[BEEF-vdW] ScCu4ZnAl2 (P4/mmm), Si substituting for Al (8-fold site), 1 in 8: density of states within about 0.4 eV of the Fermi level = 0.397 states/eV per atom
[r2SCAN meta-GGA] IrCoCuSi (F4̄3m), point defect Au_Cu, 1 in 8: lattice constant a = 5.763 Å, mean distance from the doped site to its 8 nearest neighbours = 2.581 Å, change in volume per atom = 2.123 %
[r2SCAN meta-GGA] Ni₁₃Al₃ (Amm2), point defect Pb_Al (next to 2 Al and 10 Ni), 1 in 6 (remark: doubtful): substitution energy = 2.96 eV
[r2SCAN meta-GGA] Au2ZnGa2 (P-3m1), (0001) surface, 10.5 Å film: computed band gap = 0.00 eV
[SOGGA11] orthorhombic Cu2GeSe3 (Imm2), Ru substituting for Cu, 1 in 10: density of states within about 0.4 eV of the Fermi level = 0.285 states/eV per atom
[HSE06 hybrid DFT] RhNiP (P31m), Se substituting for P (3-fold site), 1 in 9: density of states within about 0.4 eV of the Fermi level = 0.236 states/eV per atom
[r²SCAN+SOC] Y3Pd2Al7 (R-3m), Ag substituting for Pd, 1 in 8: density of states within about 0.4 eV of the Fermi level = 0.444 states/eV per atom
[HSE06 hybrid DFT] ZrTi5C6 (P4/mmm), neutral Zr vacancy, 48-atom cell: density of states within about 0.4 eV of the Fermi level = 0.147 states/eV per atom
[HISS] rhodium bromide (C2/m): computed band gap = 3.30 eV
[r2SCAN meta-GGA] Mg₂NbIn (P4/mmm): density of states within about 0.4 eV of the Fermi level = 0.361 states/eV per atom
[DFT (PBEsol)] Y₆CuSe₃S₂ (C2/m), (010) surface, 11.9 Å film: surface energy = 1.12 J/m2
[HSE06 hybrid DFT] Ag3Cu, (0001) film, about 9 Å thick, with Au for the outermost Ag: work function = 4.82 eV
[DFT (PBEsol)] VNiGe (P2₁/m), (010) surface, 10.1 Å film: work function = 4.70 eV
[HISS] TiTa₂Ru₄Al (R3̄m), (112̄0) surface, 10.9 Å film: density of states within about 0.2 eV of the Fermi level = 0.358 states/eV per atom
[rigid-ion Morse (force field)] 9R-BaGeO3 (R-3m): volume = 13.2 Å³/atom
[DFT (PBEsol)] MnPtCu₂ (P4/mmm), point defect Mn_Pt (q = 0), 32-atom cell, from the pure elements: defect formation energy = 1.78 eV
[DFT (PBEsol)] Li₄CuCl₅ (R3m), point defect V_Li (q = 0) (site 1 of 4), 40-atom cell, from the pure elements: defect formation energy = 3.55 eV
[r2SCAN meta-GGA] CuInS2 (Pnma): volume = 19.5 Å³/atom; vs experimental value: CuInS2 (I-42d): volume = 21.20 Å³/atom (diffraction)
[SCAN+rVV10] trinickel aluminide (Pmmn), (100) surface, 8.1 Å film: density of states within about 0.2 eV of the Fermi level = 1.331 states/eV per atom
[r²SCAN+rVV10] Ta₃RuSe₈ (Cm), point defect I_Se (site 2 of 4), 1 in 16: substitution energy = 0.10 eV
[OFR2] Ni₂CuIn (I4̄m2), point defect V_Cu (q = 0), 32-atom cell: density of states within about 0.4 eV of the Fermi level = 0.837 states/eV per atom
[r2SCAN meta-GGA] In₅P₄Sb (Cm), point defect Sb_In (q = 0) (site 4 of 5), 30-atom cell: mean outward shift of the defect site's first shell of neighbours = 0.129 Å, largest shift of a host atom = 0.200 Å
[HSE06 hybrid DFT] GaAlNAs (Cm), neutral Al-on-As antisite (next to 1 Al and 3 Ga), 36-atom cell: density of states within about 0.4 eV of the Fermi level = 0.114 states/eV per atom
[DFT (PBEsol)] CaRuO3 (Cmcm): computed band gap = 0.00 eV; vs experimental value: CaRuO3 (Pnma): band gap = 0 eV (a metal, no gap)
[rVV10] GeBi₄Te₇ (P3̄m1), point defect Si_Te (site 2 of 4), 1 in 21 (remark: doubtful): substitution energy = 2.31 eV
[DFT (PBEsol)] Sc2ZrN3 (Immm): lowest optical phonon at the zone centre (negative if imaginary) = 217.8 cm⁻¹
[rVV10] CuAsF₅ (C2/c) (remark: not the ground state; doubtful): mean electron mass = 4.26 m_e
[DFT (PBEsol)] Ta₃NbZn₁₂ (P6̄m2): volume = 15.2 Å³/atom
[DFT (PBEsol)] Cs2UI2Br4 (I4/mmm): largest spin moment on one atom = 1.937 μB, energy of mixing from Cs2UBr6 and Cs2UI6 in the Fm-3m structure = 1.934 meV/atom
[PET-OMAD-S (machine-learned potential)] PbZn₃SSe₃ (Pmm2): highest zone-centre vibration of the computed cell = 284.6 cm⁻¹
[r²SCAN+SOC] GeBiGaTe₄ (C2/m): density of states within about 0.4 eV of the Fermi level = 0.328 states/eV per atom
[DFT (PBEsol)] Nb3MnS6 (P6322), Cr substituting for Mn, 1 in 4: density of states within about 0.4 eV of the Fermi level = 0.319 states/eV per atom, spin polarisation near the Fermi level = 51.84 %, net spin moment of the cell = 15.27 μB, largest spin moment on one atom = 3.689 μB